Computed values

crystal & symmetry & case & method & remark & volume [Å³/atom] & lab value \\
\hline
Lu2Ti2O7 & C2/m & +1.5% uniaxial strain along [001] & PET-OMat-S (machine-learned potential) & - & 14.5 & - \\
calcium mercury germanide (Ca2HgGe) & #139 & - & LDA & - & 23.3 & - \\
ZrIrCuAl & F-43m & - & PBEsol & - & 15.3 & - \\
ICl3 & P-1 & at 4 GPa & PET-OMAD-S+D3(BJ) (machine-learned potential) & - & 23.3 & ICl3 (P-1) at ambient pressure: volume 29.24 Å³/atom (123 K, diffraction) \\
Ti5Cr intermetallic & #65 & - & r2SCAN & - & 16.2 & - \\
Pd2Cu3 intermetallic & #12 & - & LDA & - & 12.4 & - \\
Ca3 Nb1 O9 Sr1 Ta1 & #156 & - & r2SCAN+D3(BJ) & - & 14.9 & - \\
Cs2KCo3Se6 & C2/m & +2.4% biaxial strain in the (100) plane & MACE-MPA-0 (machine-learned potential) & - & 23.6 & - \\
HfTiZnIn intermetallic & #99 & - & HSE06 & - & 18.5 & - \\
ScMnPb intermetallic & #194 & - & r2SCAN & - & 20.7 & - \\
ScRhIr2 & P4/mmm & - & optB88-vdW & - & 15.3 & - \\
CaZn3Al intermetallic & #107 & - & PET-OMat-S (machine-learned potential) & - & 19.7 & - \\
strontium nickel fluoride (SrNiF6) & #166 & - & LDA & - & 11.3 & volume 12.02 Å³/atom (diffraction) \\
IrGa2 intermetallic & #71 & - & MACE-MPA-0 (machine-learned potential) & - & 14.8 & IrGa2 (Cmcm): volume 15.32 Å³/atom (diffraction) \\
calcium gallium silicide (CaGa2Si2) & #164 & - & r2SCAN & - & 20.9 & - \\
CaO2 & Pna21 & - & CAM-B3LYP & - & 12.5 & - \\
CaNiAg4 intermetallic & #187 & - & optPBE-vdW & - & 20.0 & - \\
magnesium cadmium zinc sulfide (MgCdZn2S4) & #121 & +0.75% uniaxial strain along [110] & r2SCAN & - & 21.7 & - \\
Ti2Ag intermetallic & #139 & - & LDA & - & 16.0 & - \\
BaIr2Cu intermetallic & #8 & - & HISS & - & 22.4 & - \\
Li1 Sb1 Te2 & #166 & - & r2SCAN & - & 28.5 & - \\
Hf2SnSe6 & P-3m1 & +1% biaxial strain in the (0001) plane & PET-MAD-S 1.6+D3(BJ) (machine-learned potential) & - & 26.0 & - \\
Ba3Rh6ZnCd2 & C2/m & - & PBEsol & doubtful: it relaxed to a cell whose proportions differ from the given one's by over 8% & 24.2 & - \\
In4AlP5 & R3m & - & GFN1-xTB (tight binding) & - & 25.4 & - \\